Simulation summary

| compound | system | theory | result | experiment |
|---|---|---|---|---|
| YInCl$_2$ | 2D slab | PBE+D3(BJ) | theoretical E$_g$ 0.00 eV | - |
| α2-trititanium aluminide | - | PET-MAD-S 1.6 (machine-learned potential) | atomic volume 16.7 Å^3/atom | volume = 16.72 Å³/atom (300 K, diffraction) |